We ran DFT-r2SCAN on a (110)-oriented BC8 germanium surface (4.9-Å-thick slab passivated with hydrogen) and found that its ionization potential (IP) is 5.01 eV.
When a sheet of t-barium tetrafluorostannate (layer count 2) is calculated with HSE06@PBE, the ionization potential (IP) is 6.31 eV.
We ran DFT-PBE on a (11-20)-oriented AlBAs<sub>2</sub> surface in R3m, #160 (slab thickness = 9.3 Å) and found that its ionization potential (IP) is 4.92 eV.
When a (100)-oriented alpha-PbO2-type germania surface (slab thickness = 6.5 Å) is calculated with DFT-PBEsol, the ionization potential (IP) is 8.44 eV.
When the (111) surface of C in Fd-3m (18.6 Å film, hydrogen-capped) is calculated with DFT-PBEsol, the ionization potential (IP) is 3.30 eV.
We ran SCAN on a (110)-oriented zincblende zinc telluride surface (slab thickness = 4.3 Å) and found that its ionization potential (IP) is 5.50 eV. As measured, it has an ionisation energy of 5.76 eV ((110) face).
We ran DFT-PBEsol on a (010)-oriented AlScN<sub>2</sub> surface in Pna2<sub>1</sub>, #33 (slab thickness = 3.4 Å) and found that its ionization potential (IP) is 4.34 eV.
When a (100)-oriented InSc<sub>2</sub>YN<sub>4</sub> surface in I-4m2, #119 (slab thickness = 11.5 Å) is calculated with DFT (LDA), the ionization potential (IP) is 3.84 eV.
We ran DFT-HSE06 on a sheet of CrPS<sub>4</sub> (chromium thiophosphate) in C2/m, #12 (layer count 2) and found that its ionization potential (IP) is 6.63 eV.
We ran SCAN on a sheet of alpha-germanium monoselenide in Pnma, #62 (layer count 3) and found that its ionization potential (IP) is 4.72 eV. In experiments on GeSe (orthorhombic layered, Pnma), the ionisation energy is 5.48 eV (XPS).
When the (100) surface of HfThSi2O8 in I-4m2 (3.4 Å film) is calculated with DFT-PBEsol, the ionization potential (IP) is 6.99 eV.
When the (100) face of BaZnOS (barium zinc oxysulfide) in Cmcm, #63 (slab thickness = 3.9 Å) is calculated with HSEsol, the ionization potential (IP) is 5.65 eV.